{"formula": "ordered WSe1.25Te0.75", "sg": "#6", "xc": "GGA-PBE", "calculated largest gap near EF [eV]": 0.900, "calculated electronic gap between occupied and empty levels [eV]": 0.900}
{"formula": "ordered Si1.5Ge1.5N4", "sg": "#6", "xc": "PBE0@PBE", "calculated largest gap near EF [eV]": 5.302, "calculated electronic gap between occupied and empty levels [eV]": 5.302}
{"formula": "Al4In4ScY3N12", "sg": "#156", "xc": "GGA-PBE", "calculated largest gap near EF [eV]": 1.589, "calculated electronic gap between occupied and empty levels [eV]": 1.589}
{"formula": "Al3GaO6", "sg": "R3", "case": "Pb substituting for Al (site 2 of 3), 1 in 12", "experiment": "Al3GaO6 (alloy, R-3c): band gap 7.88 eV (film, XPS energy-loss onset)", "xc": "vdW-DF-cx", "calculated largest gap near EF [eV]": 1.938, "calculated electronic gap between occupied and empty levels [eV]": 0.000}